Computed values

[DFT-HSE06] MgNb2O6 [P21/c]: computed E_g (direct) = 4.21 eV [experiment: MgNb2O6 (Pbcn): optical gap = 4.2 eV (single crystal, 15 K, optical absorption edge)]
[DFT-HSE06] trigonal Cu2InGaO4 [P-3m1]: computed E_g (direct) = 3.02 eV, computed SOC-corrected band gap = 1.87 eV, calculated density = 6.32 g/cm^3, decomposition energy ΔE_d (compound minus competing phases) = 53 meV atom⁻¹
[HSE06+D3] tetragonal CuAlTe2 [I-42d]: computed E_g (direct) = 2.26 eV, computed SOC-corrected band gap = 2.05 eV, calculated density = 5.46 g/cm^3, decomposition energy ΔE_d (compound minus competing phases) = -46 meV atom⁻¹ [experiment: band gap = 2.06 eV, band gap = 2.06 eV (chalcopyrite, 300 K), density = 5.5 g/cm³ (chalcopyrite)]
[DFT-HSE06] orthorhombic NaScTiO4 [Pmc21]: computed E_g (direct) = 4.29 eV
[DFT-HSE06] rhombohedral Tb7CoI12 [R-3] (remark: 4f levels left out): computed E_g (direct) = 0.78 eV, computed SOC-corrected band gap = 0.72 eV
[DFT-HSE06] alpha-CdSO4: computed E_g (direct) = 5.70 eV
[DFT-HSE06] tetragonal ReAlGe [I4mm]: computed E_g (direct) = 1.12 eV, computed SOC-corrected band gap = 0.43 eV
[DFT-HSE06] Cu3Nb2O8 [P-1]: computed E_g (direct) = 3.39 eV, calculated density = 5.55 g/cm^3, decomposition energy ΔE_d (compound minus competing phases) = -1 meV atom⁻¹ [experiment: Cu3Nb2O8 (P-1): band gap = 2.5 eV (film, 145 nm, 295 K, UV-vis absorption edge)]
[DFT-HSE06] tetragonal NdBiO2Br2 [P4mm] (remark: 4f levels left out): computed E_g (direct) = 3.55 eV
[DFT-HSE06] Sc2Ti2O7 [C2/m]: computed E_g (direct) = 5.58 eV
[DFT-HSE06] monoclinic BaInF5 [P21/c]: computed E_g (direct) = 7.23 eV
[DFT-HSE06] chalcopyrite BeSiAs2 [I-42d]: computed E_g (direct) = 1.66 eV, computed SOC-corrected band gap = 1.55 eV
[DFT-HSE06] orthorhombic Gd3RuO7 [Cmcm]: computed E_g (direct) = 2.42 eV
[DFT-HSE06] orthorhombic GeS [Pnma]: computed E_g (direct) = 1.79 eV, computed SOC-corrected band gap = 1.65 eV [experiment: smallest direct gap = 1.6 eV (single crystal, room-temperature absorption), band gap = 1.69 eV (orthorhombic layered, 80 K, optical absorption)]
[DFT-HSE06] monoclinic In2Cr3O8 [C2/m]: computed E_g (direct) = 0.87 eV
[r2SCAN+rVV10] rhombohedral CsPt2Se3 [R-3m]: computed E_g (direct) = 1.19 eV
[DFT-HSE06] orthorhombic KAs [P212121]: computed E_g (direct) = 1.37 eV
[DFT-HSE06] KIn5S7 [P21/m]: computed E_g (direct) = 2.23 eV, computed SOC-corrected band gap = 2.00 eV
[DFT-HSE06] rhombohedral CrSiS3 [R-3]: computed E_g (direct) = 2.53 eV
[DFT-HSE06] B2 SrO: computed E_g (direct) = 4.38 eV [experiment: SrO (NaCl structure, Fm-3m): smallest direct gap = 5.79 eV (2 K, at X)]
[DFT-HSE06] CdZn4Se5 [I-4]: computed E_g (direct) = 2.23 eV [experiment: Cd0.2Zn0.8Se (alloy, zincblende, F-43m): band gap = 2.37 eV (film, 300 K, spectroscopic ellipsometry)]
[DFT-HSE06] tetragonal CaLa2Te4 [I-42d]: computed E_g (direct) = 1.85 eV, computed SOC-corrected band gap = 1.53 eV
[DFT-HSE06] monoclinic AcBi3S6 [P21/m]: computed E_g (direct) = 2.02 eV, computed SOC-corrected band gap = 1.39 eV
[DFT-HSE06] monoclinic MgHg2Te3 [Cc]: computed E_g (direct) = 1.05 eV, computed SOC-corrected band gap = 0.76 eV